Calculated properties

formula; space group; system; experimental value; functional; result
BaThP2; #166; -; -; HSE06; volume per atom 29.7 Å^3/atom
LaF3; Pnma; -; LaF3 (P-3c1): volume 13.80 Å³/atom (diffraction); r²SCAN; volume per atom 14.3 Å^3/atom
LiNi2Ga3; #123; (001) face, no spin; -; r²SCAN; WF 3.21 eV
MnC2H3PO6·2H2O; #14; -; -; r²SCAN+U+rVV10; "crystal density 2.47 g cm⁻³; E_hull (compound itself excluded from the hull) 94 meV atom⁻¹"
TiO2; #2; (101) face; TiO2 (rutile, P42/mnm): mean surface energy 2.2 J/m² (calorimetry); r²SCAN; E_surf 0.50 J m-2
CsAlTaSi2N5; #8; -; -; r²SCAN; formation energy from the elements -1.18 eV/atom
NbMoO4; P21; -; -; r²SCAN+rVV10; volume per atom 11.3 Å^3/atom
Sn2Se3; #166; -; -; r²SCAN+rVV10; formation energy from the elements -0.43 eV/atom